First-principles data

| Crystal | Space group | Case | expt. | Theory | Remark | Result |
|---|---|---|---|---|---|---|
| calcite (CaCO$_3$) | - | - | volume 12.14 Å³/atom (diffraction) | GGA-PBE | - | cell volume per atom 12.7 A^3/atom |
| (0001)-oriented corundum-type Ti$_2$O$_3$ surface | - | 9.3 Å film | - | MACE-MPA-0 (machine-learned potential) | - | E$_{surf}$ 1.19 J/m2 |
| millerite (NiS) | No. 160 | (11$\bar{2}$0) slab, 18.8 Å film | - | GGA-PBEsol | - | workfunction 5.26 eV |
| ordered Sn$_{0.5}$Ge$_{0.25}$Si$_{0.25}$O$_2$ | No. 44 | Bi on the Sn site (site 2 of 2), 16.7% Bi | - | HSE | - | computed ε(lowest unoccupied) − ε(highest occupied) 0.000 eV |
| Al$_3$Cu | No. 12 | Ga on the Al site (next to 8 Al and 4 Cu), 2.08% Ga | - | r²SCAN | - | D(E) averaged from about 0.4 eV below to about 0.4 eV above E$_F$ 0.314 states/eV per atom |
| vacancy-ordered layered perovskite Bi$_2$Cs$_3$Br$_9$ | - | - | optical gap 2.5 eV (trigonal layered perovskite derivative, powder, UV-vis diffuse reflectance) | GGA-PBE | - | computed energy gap 2.58 eV |
| rhombohedral perovskite AlBiO$_3$ | - | - | - | SevenNet-l3i5+D3(BJ) (machine-learned potential) | - | cell volume per atom 11.0 A^3/atom |
| anti-Ruddlesden-Popper Sr$_4$Sb$_2$O | No. 139 | - | - | MACE-MPA-0 (machine-learned potential) | - | cell volume per atom 31.0 A^3/atom |
| ordered Sn$_{0.5}$Si$_{1.5}$GeC | No. 156 | Ga on the Sn site, 1 in 4 | - | LDA | - | D(E) averaged from about 0.4 eV below to about 0.4 eV above E$_F$ 0.111 states/eV per atom |
| IrO$_2$ | - | slab cut parallel to the (100) plane, about 11 Å thick, with Se for the outermost O | - | GGA-PBE | - | D(E) averaged from about 0.2 eV below to about 0.2 eV above E$_F$ 0.701 states/eV per atom |
| TiO$_2$(B) | - | (001) slab, 6.3 Å film | bulk TiO2 (anatase, I41/amd): smallest direct gap 3.98 eV (experiment quoted from earlier work) | PW91 | - | computed min. direct gap 2.803 eV |
| SnIn$_4$ | No. 12 | - | - | LDA | - | computed energy gap 0.00 eV |
| ordered AlSe$_{0.5}$S$_{0.5}$ | No. 164 | two-dimensional (2D) nanosheet, 2 layers | - | HSE06@PBE | - | ionization potential (IP) 6.30 eV |
| 1T-TiSe$_2$ | - | two-dimensional (2D) nanosheet, 2 layers | - | LDA | - | workfunction 5.49 eV |
| SrPd2BiP | Fmm2 | - | - | GGA-PBEsol | - | cell volume per atom 21.3 A^3/atom |
| Ti$_3$Se$_2$O$_4$ | No. 5 | neutral O interstitial, 27-atom cell, from the pure elements | - | r²SCAN | doubtful: it includes the strain energy of another functional's geometry | ΔE$_f$ -2.49 eV |